First-principles data

orthorhombic Te3SeO8 in Ama2 by HSE06+D3(BJ) -> calculated band-gap energy 4.55 eV
orthorhombic Ba4BiTaO8 in Cmmm by r²SCAN+D3(BJ) (remark: without LO-TO splitting) -> highest phonon wavenumber at q = 0 (without LO–TO splitting) 801 cm^-1
monoclinic Hf6VMoSi4 in C2/m by WC (remark: doubtful: it includes the strain energy of another functional's geometry) -> enthalpy of mixing ΔH_mix from the Cmmm end members Hf3MoSi2 and Hf3VSi2 1.799 meV atom⁻¹
rhombohedral CsYSSe in R3m by r²SCAN -> CBM effective mass 0.54 m_e
orthorhombic SiSSe in Ima2, -1% biaxial strain parallel to (010) by PET-OMAD-S+D3(BJ) (machine-learned potential) (remark: doubtful: it relaxed to a cell whose proportions differ from the given one's by over 8%) -> elastic strain energy 0.692 meV atom⁻¹, average in-plane stress (tensile positive) -0.491 GPa
Ruddlesden-Popper Ba2ZrO4, uniaxially strained by +2% along [100] by r²SCAN -> mean atomic volume 17.1 Å^3/atom; vs lab value: unstrained Ba2ZrO4 (I4/mmm): volume = 17.16 Å³/atom (diffraction)
Mn2W in C2/m by PET-OMat-S (machine-learned potential) (remark: without LO-TO splitting) -> highest phonon wavenumber at q = 0 (without LO–TO splitting) 269 cm^-1
orthorhombic ZrAuIn in Cmcm by HSE (remark: doubtful: it includes the strain energy of another functional's geometry) -> energy per atom referenced to the F-43m structure 101.3 meV atom⁻¹
orthorhombic Ga2Al2PAs3 in Fmm2, -1.5% biaxial strain parallel to (001) by B1WC -> calculated minimum direct energy gap 2.177 eV
tetragonal RhPt2Mg3 in P4/mmm by MACE-MPA-0 (machine-learned potential) -> bulk modulus B0 115 GPa
rhombohedral ordered Mg0.5Hg0.5S in R-3m by GGA-PBEsol -> hole eff. mass (directional harmonic avg.) 0.963 m_e
K3TlBr4 in Pm-3m by r²SCAN -> hole eff. mass (directional harmonic avg.) 0.404 m_e, GH 8.08 GPa, isotropic Young's modulus in the Voigt–Reuss–Hill (VRH) scheme 20.94 GPa, Γ-point frequency of the computational cell's topmost phonon branch 121.3 cm^-1, enthalpy of mixing ΔH_mix from the Fm-3m end members KBr and TlBr -2.340 meV atom⁻¹, νH 0.295
rhombohedral Ag8SF6 in R-3 by r²SCAN -> a 9.145 Å, cell parameter along the c axis 9.890 Å, volumetric mass density 7.017 g/cc, mean NN distance 2.209 Å, minimum first-shell distance around Ag 2.177 Å, largest Ag–ligand distance in the first coordination shell 2.291 Å
hexagonal TaRuCo in P63/mmc by MS2 -> density of states N(E) averaged over approximately EF ± 0.2 eV 0.593 states/eV per atom
tetragonal KLi2F3 in I4/mmm, with the lattice vectors of RbLi2F3 by r²SCAN -> static dielectric constant κ 10.2
hexagonal YAu2Al3 in P6/mmm by r²SCAN -> ρ0λ along c 18.52 10⁻¹⁶ Ω m²
orthorhombic HfTaNiSi3 in Amm2 by GGA-PBEsol -> bulk modulus B0 159 GPa
cubic Rh3Ir in Pm-3m by HSE (remark: without LO-TO splitting) -> highest phonon wavenumber at q = 0 (without LO–TO splitting) 237 cm^-1
Mg3Zr2TiN6 in C2/m by r²SCAN -> mean atomic volume 10.9 Å^3/atom
tetragonal La2Rh4NiPdB2 in I4/mmm by GGA-PBEsol (remark: without LO-TO splitting) -> highest phonon wavenumber at q = 0 (without LO–TO splitting) 602 cm^-1
Au5Ni in P4/mmm by HISS (remark: without LO-TO splitting) -> highest phonon wavenumber at q = 0 (without LO–TO splitting) 214 cm^-1
half-Heusler TiPtGe in F-43m by HSE -> calculated band-gap energy 1.66 eV
monoclinic RbK2InCl4 in P2/m, -0.75% biaxial strain parallel to (001) by HISS -> calculated minimum direct energy gap 4.682 eV
monoclinic PbCd2ZnSe4 in Pm, +1.2% biaxial strain parallel to (001) by SevenNet-0 (machine-learned potential) -> frequency of the lowest Γ-point optical mode (negative values denote imaginary frequencies) 21.08 cm^-1
hexagonal BaCdPH in P63mc by GGA-PBEsol -> frequency of the lowest Γ-point optical mode (negative values denote imaginary frequencies) 60.83 cm^-1, average electronic part of the relative permittivity 8.883, n_avg (long-wavelength limit, mean over directions) 2.981
BaCuP in I41md by HISS+SOC -> calculated minimum direct energy gap 1.220 eV
orthorhombic Sr3SnO4 in Amm2 by HSE -> ΔEf -2.37 eV per atom
hexagonal MoP, -3% biaxial strain parallel to (11-20) by GGA-PBEsol -> mean atomic volume 13.7 Å^3/atom; vs lab value: unstrained MoP (P-6m2): volume = 14.35 Å³/atom (diffraction)
orthorhombic H2HgNCl in Pmma by HSE06+D3 -> a 6.791 Å, cell parameter along the b axis 4.383 Å, cell parameter along the c axis 5.080 Å, volumetric mass density 5.536 g/cc, mean NN distance 1.489 Å, minimum first-shell distance around Hg 2.086 Å; vs lab value: H2HgNCl (phase not stated): density = 5.38 g/cm³ (298 K)
thortveitite-type In2Ge2O7 by HSE -> calculated band-gap energy 3.89 eV; vs lab value: band gap = 4.43 eV
SbRh3 in Pm-3m by HISS (remark: without LO-TO splitting) -> highest phonon wavenumber at q = 0 (without LO–TO splitting) 256 cm^-1
rhombohedral TlCoF6 in R-3 by GGA-PBEsol -> bulk modulus B0 24 GPa